First-principles data

Within r2SCAN+D4, AlSrNaH6 [F-43m] is found to have a static dielectric constant of 10.7.

Within HSE06, PbRhTiLi [F-43m] (+0.5% uniaxial strain along [001]) is found to have a calculated lowest direct band-gap energy E_dir of 1.966 eV.

LiCd2GaS4 [I-42m] (on the lattice of LiZn2GaS4) was studied in r2SCAN, where its calculated bandgap energy equals 2.89 eV.

ordered Mg0.2Zn0.8Se [I-4m2] (-4.5% biaxial strain in the (001) plane, other dimensions held) was studied in r2SCAN, where its static dielectric constant equals 8.0.

Within rVV10+U, ordered Cd0.2Zn0.8S0.4Te0.6 [R3m] (+1.6% biaxial strain in the (10-10) plane) is found to have a calculated lowest direct band-gap energy E_dir of 0.187 eV.

Within LDA, Co2LaB2 [I4/mmm] (at 12 GPa) is found to have a volume of 11.7 Å^3/atom.

Within PBEsol, L1₂-ordered AgPt3 is found to have a density of electronic states g(E) within roughly 0.2 eV on either side of the Fermi level of 0.875 states/eV per atom, a ħω_p (directional average) of 6.582 eV and a directionally averaged resistivity–mean free path product of 6.805 10⁻¹⁶ Ω m².

MoTi3Si2Ge2 [Pmm2] was studied in PBEsol, where its incompressibility equals 153 GPa.

Within SCAN+rVV10, rock-salt ZnO [Fm-3m] (-0.75% uniaxial strain along [001]) is found to have a volume of 9.7 Å^3/atom. In the lab, unstrained ZnO (P63mc) shows a volume of 11.90 Å³/atom (298 K, diffraction).

Within evGW0@PBEsol, ordered Si0.5Ge0.5 [Pmm2] is found to have a calculated bandgap energy of 0.91 eV. As measured, Si0.5Ge0.5 (alloy, amorphous) has an optical gap of 1.45 eV (film, hydrogenated a-Si,Ge:H, about 50 at.% Ge, glow discharge, Tauc plot).

Cs3SeO4F [P-43m] was studied in PBEsol+D4, where its G_VRH equals 11.19 GPa, its Young's modulus (Voigt–Reuss–Hill average) equals 29.46 GPa, its C11 equals 39.34 GPa, its C12 equals 20.35 GPa and its C44 equals 12.50 GPa.

La4Te3SeS3 [C2] was studied in r2SCAN+SOC, where its volume equals 33.2 Å^3/atom.

calcium nitride bromide [R-3m] was studied in r2SCAN, where its lattice constant a equals 3.710 Å, its unit cell dimension c equals 20.60 Å, its calculated density equals 3.532 g/cm^3 and its nearest-neighbor distance averaged over all atoms equals 2.618 Å. In the lab, it shows a = 3.717, c = 21.558 Å.

Sn2Rh2Ba [I4/mmm] was studied in r2SCAN, where its volume equals 24.3 Å^3/atom.

Within PET-MAD-S 1.6 (machine-learned potential), Al2BaC2 [P-3m1] is found to have a formation enthalpy of -0.14 eV atom⁻¹.

lutetium tantalate [I4_1/a] was studied in MACE-MPA-0+D3(BJ) (machine-learned potential), where its formation enthalpy equals -3.51 eV atom⁻¹.

YAgSe2 [P-3m1] was studied in r2SCAN+D3(BJ)-ATM, where its lowest zone-centre optic mode frequency (negative when imaginary) equals 45.43 cm^-1, its mean clamped-ion dielectric constant equals 8.602 and its n∞ (orientational average) equals 2.933.

Within HSE06, Ga3In2BP6 [Pmm2] is found to have a calculated lowest direct band-gap energy E_dir of 1.106 eV and a hole effective mass mh* harmonically averaged over directions of 0.262 m0.

Within GLLB-SC, AlIn2N3 [P-3m1] (+2.4% biaxial strain in the (0001) plane) is found to have a calculated lowest direct band-gap energy E_dir of 1.813 eV.

AgZnVO4 [I-4] was studied in HSE06, where its calculated lowest direct band-gap energy E_dir equals 4.114 eV.

Within PBEsol+D3(BJ), SnCdSTe [Pmm2] is found to have a density of electronic states g(E) within roughly 0.2 eV on either side of the Fermi level of 0.086 states/eV per atom.

SnTlCsCl5Br [Imm2] was studied in HSE06, where its volume equals 33.2 Å^3/atom.

Within SevenNet-0+D3(BJ) (machine-learned potential), TiAs2O6Cl2 [P-3] is found to have a lowest zone-centre optic mode frequency (negative when imaginary) of 69.45 cm^-1.

orpiment (arsenic trisulfide) [P2_1/c] was studied in PET-OMat-S+D3(BJ) (machine-learned potential) (remark: without LO-TO splitting), where its top zone-centre optical mode equals 383 cm^-1.

Ti2Se3 [R-3c] (+1% biaxial strain in the (0001) plane, other dimensions held) was studied in PBEsol, where its density of electronic states g(E) within roughly 0.2 eV on either side of the Fermi level equals 0.813 states/eV per atom, its total energy per atom referenced to zero strain equals 2.205 meV per atom and its ⟨σ∥⟩ (tension positive) equals 1.762 GPa.

Within DD-RSH-CAM, ordered Sc0.5Al0.5N [C2/m] is found to have a calculated lowest direct band-gap energy E_dir of 3.283 eV.

ZnPb3SeTe3 [Pm] was studied in BEEF-vdW, where its volume equals 37.4 Å^3/atom.

Within SG4, ordered PtS0.5Se0.5 [P-4m2] (-3% uniaxial strain along [110], other dimensions held) is found to have a lowest zone-centre optic mode frequency (negative when imaginary) of 95.96 cm^-1.

Na2MnO2 [P-3m1] was studied in r2SCAN, where its magnetic moment per atom equals 0.86 μB/atom.

Within SevenNet-l3i5 (machine-learned potential), calcium hexafluorotitanate [Fm-3m] (+2% uniaxial strain along [110]) is found to have a volume of 18.1 Å^3/atom. In experiments on unstrained CaTiF6 (R-3m), the volume is 16.99 Å³/atom (diffraction).

Within PBE0+SOC, ordered Ga0.5Al0.5BSb2 [Pmm2] (+2% biaxial strain in the (001) plane) is found to have a calculated bandgap energy of 0.95 eV.

MgAl2Se4 [I-42m] was studied in r2SCAN, where its lattice constant a equals 5.462 Å, its unit cell dimension c equals 11.87 Å, its calculated density equals 3.697 g/cm^3 and its nearest-neighbor distance averaged over all atoms equals 2.433 Å.